Simulation summary

At the r2SCAN+rVV10 level, tetragonal perovskite PbVO3 ((110)-plane biaxial strain: +1.6%) shows a largest single-site spin moment (m_max) of 1.011 μ_B. According to LDA+U, Bi2RuAlO6 (R-3, #148) has a largest single-site spin moment (m_max) of 0.703 μ_B. According to DFT-r2SCAN, Cd3V2O7 (Cmc21, #36) has a largest single-site spin moment (m_max) of 1.050 μ_B. At the DFT-r2SCAN level, LiMnAs (P4/nmm, #129) shows a largest single-site spin moment (m_max) of 3.584 μ_B. Experiment gives it an ordered moment of 3.72 μB (for Mn, at 1.6 K, by neutron diffraction, on a powder). At the DFT (LDA) level, FeS (I-4m2, #119) shows a largest single-site spin moment (m_max) of 0.000 μ_B. In experiments on FeS (hexagonal), the ordered moment is 4 μB (for Fe, neutron diffraction). According to PBE+U, Sr2LuNi3O7 (Pmm2, #25) has a largest single-site spin moment (m_max) of 1.660 μ_B. According to DFT-PBE, ordered MnSe0.5Te0.5 (P-6m2, #187) ((11-20)-plane biaxial strain: -0.5%) has a largest single-site spin moment (m_max) of 3.876 μ_B, an elastic strain energy of 0.460 meV/atom and an average in-plane stress (σxx + σyy)/2 (tensile > 0) of -0.486 GPa. According to DFT-r2SCAN, LiNiRhO4 (Imma, #74) has a largest single-site spin moment (m_max) of 1.000 μ_B. At the DFT-r2SCAN level, Cs3MnF5 (P4/mbm, #127) shows a largest single-site spin moment (m_max) of 4.520 μ_B. According to RPBE, EuCd2Sb2 (P-3m1, #164) (at a pressure of 6 GPa) has a largest single-site spin moment (m_max) of 7.009 μ_B. At the PBE+U level, dolomite-type CaCoC2O6 shows a largest single-site spin moment (m_max) of 2.750 μ_B. According to DFT-r2SCAN, Sr2TiMnO6 (Fm-3m, #225) ((001)-plane biaxial strain: +2.4%) has a largest single-site spin moment (m_max) of 2.713 μ_B.